Simulation summary

Crystal; Symmetry; System; Theory; Remark; Result; measured
WCr5; C2/m; -; r²SCAN+rVV10; -; volume 12.1 Å^3/atom; -
rock-salt columbium carbide; -; -; DFT-PBEsol; -; mean density of states in a window of roughly ±0.4 eV centred on E_F 0.376 states/eV per atom; -
TiFe2Rh; F-43m; (110) surface, 6.2 Å film; DFT-PBEsol; doubtful; surface formation energy 2.49 J m-2; -
CaLa2Cu4Si4; Immm; -; DFT-r2SCAN; -; mean density of states in a window of roughly ±0.4 eV centred on E_F 0.412 states/eV per atom; -
Ba2Ga3Sn; Pmm2; Zn substituting for Sn, 1 in 4; DFT-r2SCAN; -; substitution energy 0.99 eV; -
SrBi2O6; P63/mcm; neutral Bi vacancy, 36-atom cell, from the pure elements; DFT-HSE06; doubtful: it includes the strain energy of another functional's geometry; defect formation energy 10.52 eV; -
ilmenite zinc tin trioxide; -; Se-for-Zn substitution, 1 out of 8; r²SCAN0; doubtful; calculated widest band gap in the vicinity of the Fermi level 2.691 eV; undoped ZnSnO3 (R-3): optical gap = 3.7 eV (at an unstated temperature, by optical absorption)
Ca3Cu6As3Sb2P; P31m; -; DFT-HSE06; -; calculated band gap E_g 0.00 eV; -
Ta6Fe7 μ phase; -; (10-11) surface, film 4.1 angstroms in thickness; DFT-r2SCAN; -; workfunction 4.07 eV; -
V5RuGa2; P-4m2; -; HISS; -; mean density of states in a window of roughly ±0.4 eV centred on E_F 0.625 states/eV per atom; -
PtPdAgB; R3m; neutral Pd antisite on the Ag site, 28-site supercell, all Δμ = 0 relative to the elemental phases; DFT-r2SCAN; -; defect formation energy 0.19 eV; -
Th2Ge; I4/mcm; -; DFT-HSE06; -; calculated band gap E_g 0.00 eV; -
TaCo2Ga; Fm-3m; -; BEEF-vdW; -; "mean density of states in a window of roughly ±0.4 eV centred on E_F 0.428 states/eV per atom; near-E_F spin polarization 16.65 %; maximum spin magnetic moment on a single atom 1.007 Bohr magnetons"; -
RbF2; I4/mmm; Ba substituting for Rb, 1 in 8; PET-MAD-S 1.6 (machine-learned potential); -; substitution energy -6.36 eV; -
MgAuP; P3m1; neutral Mg antisite on the Au site (3-fold site), 24-site supercell, all Δμ = 0 relative to the elemental phases; PBEsol+D3(BJ); doubtful: it includes the strain energy of another functional's geometry; defect formation energy -0.66 eV; -
TiSn2TaSe8; C2/m; neutral Sn self-interstitial, supercell of 24 atoms; r²SCAN+SOC; -; mean density of states in a window of roughly ±0.4 eV centred on E_F 0.347 states/eV per atom; -
CoCu2; P2/m; -; DFT-r2SCAN; -; volume 11.3 Å^3/atom; -
TlAgSnFCl5; Imm2; -; r²SCAN0; doubtful: it includes the strain energy of another functional's geometry; energy relative to the composition-weighted average of Tl2SnFCl5 and Ag2SnFCl5 in their I4mm forms 7.979 meV per atom; -
Fe13Si2; C2/m; -; DFT-PBEsol; -; magnetic moment per atom 1.67 Bohr magnetons per atom; -
SrAl4O7; C2/c; In substituting for Sr, 1 in 4; r²SCAN+rVV10; -; "total spin magnetic moment of the cell 1 Bohr magnetons; maximum spin magnetic moment on a single atom 0.314 Bohr magnetons"; -
Ti4Rh2Pt2CuAg3Al4; I-42m; -; r²SCAN-L; doubtful: it includes the strain energy of another functional's geometry; energy relative to the composition-weighted average of Ti2RhPtCu2Al2 and Ti2RhPtAg2Al2 in their P-4m2 forms 4.632 meV per atom; -
LaY5Sb4As2; P1; -; PET-OMAD-S (machine-learned potential); -; volume 27.8 Å^3/atom; -
rosiaite-type manganese(II) antimonate; -; -; r²SCAN+rVV10; -; maximum spin magnetic moment on a single atom 4.487 Bohr magnetons; MnSb2O6 (trigonal chiral P321): ordered moment = 4.6 μB (for Mn, 2.6 K, neutron powder diffraction)
Ni3Au3Te8; R-3m; Bi substituting for Au (6-fold site), 1 in 6; optB86b-vdW; -; mean density of states in a window of roughly ±0.4 eV centred on E_F 0.632 states/eV per atom; -
CaPd2Sn; P63/mmc; (10-10) surface, film 7.9 angstroms in thickness; DFT-r2SCAN; -; mean density of states in a window of roughly ±0.2 eV centred on E_F 0.433 states/eV per atom; -
NbRu; P4/mmm; -; DFT-PBEsol; -; volume 15.4 Å^3/atom; volume = 15.88 Å³/atom (diffraction)
Au4Ga3Sn3; P3m1; -; PET-OMAD-S (machine-learned potential); -; "stiffness matrix element C44 19.03 GPa; Poisson's ratio (Voigt–Reuss–Hill average) 0.398"; -
Au8Al3; R-3c; Si-for-Al substitution (site 3 of 3), 1 out of 12; r²SCAN+SOC; -; mean density of states in a window of roughly ±0.4 eV centred on E_F 0.199 states/eV per atom; -
Na2HgSnSe4; I-4; Ga-for-Hg substitution, 1 out of 4; MACE-MPA-0 (machine-learned potential); -; substitution energy -0.86 eV; -
RhPt3; R-3m; (11-20) surface, 8.2 Å film; DFT-PBEsol; -; workfunction 5.34 eV; -
Ta5AlSi2; Fmmm; -; rMS-RPBEl; -; mean density of states in a window of roughly ±0.4 eV centred on E_F 0.285 states/eV per atom; -
Hf5S3Se7; P3m1; Te substituting for S (site 1 of 3), 1 in 9; GW (G₀W₀@r²SCAN); -; "calculated widest band gap in the vicinity of the Fermi level 1.146 eV; calculated HOMO-LUMO gap 1.146 eV"; -